DFT results

r2SCAN+rVV10 run on Be2B3P7O24 in C222 finished: volume per atom = 13.8 A^3/atom
HSE06+D3 run on Cu2HgBr2 in I4/mmm finished: volume per atom = 24.2 A^3/atom
r2SCAN run on K2NiH2 in Fdd2 finished: volume per atom = 22.2 A^3/atom
PBEsol run on Th2IrN2 in I4/mmm finished: volume per atom = 16.4 A^3/atom
HSE06 run on CuGa3As2Se2 in P-4m2 finished: volume per atom = 22.6 A^3/atom
r2SCAN run on Mg2InGa3 in Cmmm finished: volume per atom = 19.6 A^3/atom
r2SCAN run on LaMoN3 in R3c finished: volume per atom = 13.1 A^3/atom
r2SCAN run on BaLa2CdO5 in I4/mcm finished: volume per atom = 16.4 A^3/atom
r2SCAN run on A-type Y2O3 in P-3m1 finished: volume per atom = 13.5 A^3/atom; vs experiment: Y2O3 (Ia-3): volume 14.81 Å³/atom (diffraction)
r2SCAN run on LiIr2Zn in P-6m2 finished: volume per atom = 13.7 A^3/atom
HSE06 run on LaGeSbO6 in P312 finished: volume per atom = 13.2 A^3/atom
r2SCAN run on LiBe2AlC2 in R3m finished: volume per atom = 8.3 A^3/atom
r2SCAN run on YbNi2Ge2 in I4/mmm finished: volume per atom = 15.9 A^3/atom
PBE run on LiRuAl2 in Fm-3m finished: volume per atom = 13.7 A^3/atom
r2SCAN+rVV10 run on AsSeI in Pna21 finished: volume per atom = 30.0 A^3/atom; vs experiment: AsSeI (P21/c): volume 30.09 Å³/atom (diffraction)
r2SCAN+rVV10 run on FeB-type hafnium monoboride finished: volume per atom = 12.8 A^3/atom
r2SCAN run on AgIrO3 in Cmcm finished: volume per atom = 11.8 A^3/atom
r2SCAN run on LiSrSn2 in Cmcm finished: volume per atom = 27.0 A^3/atom
rev-vdW-DF2 run on HfTe3 (hafnium tritelluride) in C2/m finished: volume per atom = 30.2 A^3/atom
r2SCAN run on Sc4Zr4Pt7Cu in P4/mmm, non-spin-polarized finished: volume per atom = 18.2 A^3/atom
r2SCAN run on LiCa3Al8 in P-4m2 finished: volume per atom = 20.6 A^3/atom
HSE06+D3 run on ScHTeS in Cmc21 finished: volume per atom = 23.5 A^3/atom
r2SCAN+rVV10 run on AuBI4 in P-42c finished: volume per atom = 34.9 A^3/atom
r2SCAN+rVV10 run on KTlSnTe5 in I4/mcm finished: volume per atom = 33.8 A^3/atom
r2SCAN run on BaB2S4 in I422 finished: volume per atom = 21.6 A^3/atom; vs experiment: BaB2S4 (Cc): volume 20.99 Å³/atom (diffraction)
r2SCAN+rVV10 run on TeI (tellurium(I) iodide) in C2/m finished: volume per atom = 40.2 A^3/atom; vs experiment: volume 37.97 Å³/atom (diffraction)
r2SCAN run on Y2Cu2SnSi in P3m1 finished: volume per atom = 19.9 A^3/atom
PBEsol run on AgIn2 in P-3m1 finished: volume per atom = 21.8 A^3/atom; vs experiment: AgIn2 (I4/mcm): volume 22.17 Å³/atom (diffraction)
r2SCAN run on Be2SiC2 in P42/nmc finished: volume per atom = 8.2 A^3/atom
vdW-DF3-opt2 run on beta-indium(II) selenide in P63/mmc finished: volume per atom = 29.7 A^3/atom
r2SCAN+rVV10 run on CsYTe2 in R-3m finished: volume per atom = 39.1 A^3/atom
r2SCAN run on AgGaSiSe4 in I-4 finished: volume per atom = 24.8 A^3/atom